CrSb2 in Pnnm by PBE => net magnetization 0.67 μ_B/atom; vs experiment: CrSb2 (I4/mcm): saturation moment per atom = 0.4 μB (saturation moment)
ordered Si₀.₁₂₅Ge₀.₈₇₅ in P4̄3m, +1% (110) biaxial strain by PBEsol => calculated bandgap 0.00 eV
AgAuO in Cmme by PBE => calculated minimum direct band gap 0.614 eV
InGa₂N₃ in I4̄m2, under uniaxial strain of +2% in the [001] direction by PBE => conduction-band effective mass 0.06 mₑ
Li₃YV₄O₁₂ in P1 by r2SCAN => net magnetization 0.10 μ_B/atom
LiPtIn2 in Fm-3m by PBEsol => density of states N(E) averaged over approximately E_F ± 0.2 eV 0.248 states/eV per atom, mean Fermi velocity ⟨v_F⟩ 10.87 10⁵ m/s, orientationally averaged unscreened plasma frequency 7.024 eV, (ρλ)_avg over directions 11.72 10⁻¹⁶ Ω m²
ordered In₀.₅Ga₀.₅Sb₀.₅As₁.₅ in P3m1 by HSE03 => calculated bandgap 0.00 eV
Zr₂SiN₄ in I4̄2d by PBEsol => hole effective mass (harmonic mean over directions) 1.055 mₑ
ordered Ga₀.₅Al₀.₅Sb in Pmn2₁ by PBE => aggregate compressional wave velocity V_P 4.284 km s⁻¹, polycrystalline transverse sound velocity 2.495 km s⁻¹, θ_D^el 265.0 K
CuZnAsBr, 2D slab by PBEsol => lattice parameter a 3.834 Å, average nearest-neighbor distance 2.401 Å, z_max − z_min of the atomic positions 3.785 Å
Y₂PdInSn₄ in P4/mmm, under uniaxial strain of +1.5% in the [110] direction by PET-OMat-S (machine-learned potential) => strain-induced change in total energy 1.023 meV atom⁻¹, tension-positive uniaxial stress 0.889 GPa
TiNbCP in R3m by PBEsol => (ρλ)_ab 13.05 10⁻¹⁶ Ω m², bulk resistivity × MFP, c direction 42.23 10⁻¹⁶ Ω m²
MgPb₃O₄ in I4mm by r2SCAN => calculated minimum direct band gap 2.589 eV
GeSi4C5 in P3m1 by PBE => conduction-band effective mass 0.37 mₑ
ordered TiS₁.₅Se₀.₅, 2D slab by PBEsol => EA 5.91 eV
ordered Mg₀.₂₅Zn₀.₇₅S in P3m1, (0001)-plane biaxial strain: +1.5%, cell clamped out of plane by PET-OMat-S (machine-learned potential) => lowest zone-centre optic mode frequency (negative when imaginary) 54.83 1/cm
Al₂PdAu in Fm3̄m by LDA (remark: doubtful) => ν_VRH 0.396
ordered InGa₀.₅Al₀.₅S₃ in P6̄m2 by PBEsol => isotropic shear modulus μ (Hill approximation) 30.07 GPa, Young's modulus (Voigt–Reuss–Hill average) 80.47 GPa, second-order elastic constant C11 117.0 GPa, second-order elastic constant C12 82.74 GPa, second-order elastic constant C13 48.33 GPa
Mn₂FePtNi₁₂ in Pmmm, +1% (010) biaxial strain by MACE-MPA-0 (machine-learned potential) => volume per atom 11.7 Å³ per atom
SrHfRu₄Si₄ in C2/m, -0.8% (010) biaxial strain by PBEsol => volume per atom 16.0 Å³ per atom
HfTiNb2N4 in P2/m, -0.75% biaxial strain in the (001) plane by r2SCAN => volume per atom 10.6 Å³ per atom
β-quartz GeO₂ by PBE => lowest zone-centre optic mode frequency (negative when imaginary) -108.4 1/cm
Zn₄As₂S in P4/mmm by PBE => volume per atom 19.8 Å³ per atom
VBi₂FeO₆ in C2/c by r2SCAN => max. atomic spin moment m_s 3.640 μB